Computed values

Q: What does WC give for Mg2Ti2Ir2InAl (P-4m2) (-1% biaxial strain in the (001) plane) (remark: doubtful)?
A: The average electron effective mass is 6.19 m_0.

Q: What does HSE06 give for CsKS (Pnma) (on the lattice of RbKS) (remark: doubtful)?
A: The hole effective mass (harmonic mean over directions) is 1.528 m_0.

Task: estimate the LAK result for Zr3CN2 (P6_3/mmc).
Answer: electronic density of states near the Fermi level (within about 0.4 eV) 0.250 states/eV per atom

Q: What does MACE-MPA-0 (machine-learned potential) give for Sc6S (P-31m)?
A: The E_f is -0.45 eV atom⁻¹.

Task: estimate the MACE-MPA-0 (machine-learned potential) result for TiNiZn4Cd2 (P4/mmm) (remark: doubtful: it relaxed to a cell whose proportions differ from the given one's by over 8%).
Answer: C44 59.30 GPa, ν (Hill average) 0.326, v_L (polycrystal) 4.226 km/s, shear sound speed (polycrystalline) 2.150 km/s and elastic Debye temperature θ_D 285.3 K

Q: What does PET-OMat-S (machine-learned potential) give for Ti2IrPtCu2Al2 (P-4m2)?
A: The lowest optical phonon frequency at Γ (imaginary shown as negative) is 49.32 cm-1.

Task: estimate the PBEsol result for Cu2NiSn (P4/mmm).
Answer: elastic Debye temperature θ_D 335.5 K

Task: estimate the HSE06+BSE result for geikielite (MgTiO3) (R-3) (-3% uniaxial strain along [0001]).
Answer: binding energy of the lowest Q = 0 exciton 0.931 eV, excitation energy of the lowest-lying bright excitonic state 4.463 eV and n at 589 nm including e–h interaction 2.238
When unstrained MgTiO3 (geikielite (hexagonal), R-3) is measured, the refractive index is 2.19 (mean index).

Q: What does rSCAN give for cubic K3ScF6 (Fm-3m)?
A: The E_f is -3.52 eV atom⁻¹.

Task: estimate the TPSS result for VAu3 (Pm-3m).
Answer: V/N 17.0 Å³ per atom

Q: What does r²SCAN-L give for Fe3B2 (P4/mbm) (at 6 GPa)?
A: The electronic density of states near the Fermi level (within about 0.2 eV) is 0.693 states/eV per atom, the spin polarization around the Fermi energy is -20.83 % and the maximum atom-resolved spin moment is 2.148 μB.

Q: What does PBEsol give for ZnBi2 (P-3m1)?
A: The V/N is 26.7 Å³ per atom.

Task: estimate the r²SCAN+D3(BJ) result for Ga4TeSe3 (Cm) (+2.4% uniaxial strain along [010], other dimensions held).
Answer: calculated E_g 0.96 eV

Task: estimate the MS0 result for Ti5CoSi2 (P-4m2).
Answer: E_f -0.36 eV atom⁻¹

Task: estimate the r2SCAN result for MgZn2 (C2/c) (+1.5% biaxial strain in the (001) plane).
Answer: V/N 16.6 Å³ per atom
Measurements on unstrained MgZn2 (P63/mmc) find a volume of 16.23 Å³/atom (diffraction).

Task: estimate the rSCAN result for Ta3B2 (P4/mbm).
Answer: electronic density of states near the Fermi level (within about 0.2 eV) 0.240 states/eV per atom

Q: What does HSE06 give for Ca3ScNSb2 (Immm) (-0.5% uniaxial strain along [010])?
A: The length of lattice vector a is 4.502 Å, the lattice constant b is 4.694 Å, the lattice constant c is 16.03 Å, the crystal density is 4.145 g cm⁻³, the mean NN distance is 2.614 Å and the d_min(Ca–first shell) is 2.347 Å.

Task: estimate the PET-OMAD-S (machine-learned potential) result for Zn3SnSe2Te2 (P4/mmm).
Answer: V/N 22.8 Å³ per atom

Q: What does HSE06 give for BaMgCu2P2 (P-3m1) (-3% biaxial strain in the (10-10) plane)?
A: The calculated E_g is 0.00 eV.

Q: What does rev-vdW-DF2 give for HfRuI6 (P-31m)?
A: The E_f is -0.89 eV atom⁻¹.

Task: estimate the HSE06+D3(BJ) result for WRe2S2Se4 (Cm) (remark: doubtful: it includes the strain energy of another functional's geometry).
Answer: E_f -0.47 eV atom⁻¹

Q: What does PBEsol give for magnesium metavanadate (MgV2O6) (C2/m)?
A: The V/N is 13.1 Å³ per atom.
In the lab, it shows a volume of 11.28 Å³/atom (diffraction).

Q: What does RPA@r²SCAN give for Al2Ru (P4/mmm)?
A: The E_f is -0.50 eV atom⁻¹.

Task: estimate the SCAN+rVV10 result for La2Ni4ZnGa3 (P-4m2) (+2.4% uniaxial strain along [110], other dimensions held).
Answer: electronic density of states near the Fermi level (within about 0.2 eV) 0.786 states/eV per atom